Simulation summary

| crystal | symmetry | theory | bulk modulus B0 [GPa] | observed |
|---|---|---|---|---|
| titanium(IV) pyrophosphate (TiP2O7) | Fdd2 | r2SCAN+rVV10 | 58 | TiP2O7 (Pa-3): bulk modulus 42 GPa (high-pressure synchrotron X-ray powder diffraction) |
| silver indium diselenide (AgInSe2) | Pmc21 | r2SCAN+rVV10 | 52 | AgInSe2 (chalcopyrite, I-42d): bulk modulus 42 GPa |
| CaAlO(BO3) | C2/c | r²SCAN | 94 | - |
| K7GaAs2 | Immm | r²SCAN | 6 | - |
| CsHf3Bi4Te | P6/mmm | r²SCAN | 26 | - |
| BaPTe3 | P21/c | r²SCAN | 23 | - |
| Y2FeCo3Si4 | C222 | r²SCAN | 157 | - |
| NaSc5Ni4Bi4Te2 | P3m1 | r²SCAN | 63 | - |
| Li4CuZnSi2 | P-6m2 | r²SCAN | 52 | - |
| SrCa2PbSe3S | P4/mmm | r²SCAN | 51 | - |
| GaSi3Se | P-3m1 | r2SCAN+rVV10 | 50 | - |
| stibnite antimony(III) sulfide | - | r2SCAN+rVV10 | 29 | bulk modulus 27.2 GPa (300 K, synchrotron powder XRD) |